DFT results

Task: estimate the r2SCAN meta-GGA result for cubic Mg₂PbO₄ (space group Fd-3m).
Answer: volume 11.9 Å³/atom

Q: What does r2SCAN meta-GGA give for orthorhombic RuTi₂Si (space group Cmcm)?
A: The volume is 14.7 Å³/atom.

Q: What does HSEsol give for β-VLi₃O₄?
A: The volume is 10.2 Å³/atom.
When it is measured, the volume is 10.65 Å³/atom (diffraction).

Task: estimate the r2SCAN meta-GGA result for hexagonal CuCo₂Ge₃ (space group P6₃/mcm).
Answer: volume 14.0 Å³/atom

Task: estimate the r²SCAN+U result for monoclinic CrMgCuLiO₄ (space group Cm).
Answer: volume 9.1 Å³/atom

Q: What does r2SCAN meta-GGA give for trigonal GaZnMn₆Nb₂Zr₂ (space group P-3m1)?
A: The volume is 15.8 Å³/atom.

Task: estimate the r²SCAN+rVV10 result for orthorhombic Zn₃Fe₃As₄ (space group Pmc2₁).
Answer: volume 16.8 Å³/atom

Task: estimate the r2SCAN meta-GGA result for monoclinic FeMn₃Ge₃ (space group C2/m).
Answer: volume 15.2 Å³/atom

Task: estimate the r²SCAN+rVV10 result for Hg2GeBi4 (space group Pm).
Answer: volume 31.5 Å³/atom

Q: What does r2SCAN meta-GGA give for orthorhombic Sc₃GdO₆ (space group Pbca)?
A: The volume is 12.3 Å³/atom.

Task: estimate the r²SCAN+U result for monoclinic W₂Fe₂O₉ (space group C2/c).
Answer: volume 11.4 Å³/atom

Task: estimate the r²SCAN+rVV10 result for tetragonal PtCuAgS₂ (space group P-4m2).
Answer: volume 17.5 Å³/atom